Computed values

Q: What does PBE give for simple cubic bismuth?
A: The N(E) within ~0.2 eV of E_F is 0.578 states/eV per atom, the mean magnitude of the group velocity on the Fermi surface is 16.31 10⁵ m/s, the G_VRH is 16.81 GPa, the VRH Young's modulus is 44.93 GPa, the stiffness matrix element C11 is 118.9 GPa and the stiffness matrix element C12 is 9.29 GPa.
Experimentally, Bi (R-3m) has a shear modulus of 12 GPa (static) and a Young's modulus of 31.7 GPa (298 K).

Task: estimate the PBE result for silver indium oxide in P4/mmm.
Answer: N(E) within ~0.2 eV of E_F 0.220 states/eV per atom and mean magnitude of the group velocity on the Fermi surface 8.441 10⁵ m/s

Q: What does PBE give for AuInO in Cmme (biaxial ε_∥ = -2%, (100) plane)?
A: The N(E) within ~0.2 eV of E_F is 0.087 states/eV per atom.

Q: What does PBEsol give for PtPd2Co in P2/m (fixed CoPd2Ni cell)?
A: The N(E) within ~0.2 eV of E_F is 1.221 states/eV per atom, the mean magnitude of the group velocity on the Fermi surface is 3.092 10⁵ m/s, the spin polarization near the Fermi level is -50.98 %, the highest spin moment of any atom is 1.921 μ_B, the unscreened plasma energy averaged over polarisation directions is 6.726 eV and the directionally averaged resistivity–mean free path product is 5.456 10⁻¹⁶ Ω m².

Task: estimate the LDA result for manganese gallium nitride in Pm-3m ((001) plane strained biaxially by +1.5%, remaining dimensions unchanged).
Answer: N(E) within ~0.2 eV of E_F 0.752 states/eV per atom, spin polarization near the Fermi level -27.99 % and highest spin moment of any atom 1.028 μ_B
Measurements on unstrained Mn3GaN (cubic, Pm-3m) find an ordered moment of 2.34 μB (for Mn, 4.2 K).

Q: What does PBEsol give for Ru2MoTiN2 in P4mm?
A: The N(E) within ~0.2 eV of E_F is 0.798 states/eV per atom.

Task: estimate the LDA result for NiCdSeTe in R3m.
Answer: N(E) within ~0.2 eV of E_F 0.992 states/eV per atom and mean magnitude of the group velocity on the Fermi surface 3.771 10⁵ m/s

Q: What does LDA give for FeSi-type manganese monosilicide ((001) plane strained biaxially by +1%, remaining dimensions unchanged)?
A: The N(E) within ~0.2 eV of E_F is 0.839 states/eV per atom, the spin polarization near the Fermi level is -26.72 % and the highest spin moment of any atom is 0.855 μ_B.
As measured, unstrained MnSi (cubic B20, P213) has an ordered moment of 0.4 μB (for Mn, 0 K).